First-principles data

Calculations on lanthanum manganese copper germanide (LaMnCuGe2) (I-4m2) with PBE yield a formation energy per atom of -0.5 eV/atom.
Calculations on cubic SrCl2 with r2SCAN+rVV10 yield a mean atomic volume of 28 A^3/atom. Experimentally, SrCl2 (Fm-3m) has a volume of 28.23 Å³/atom (diffraction).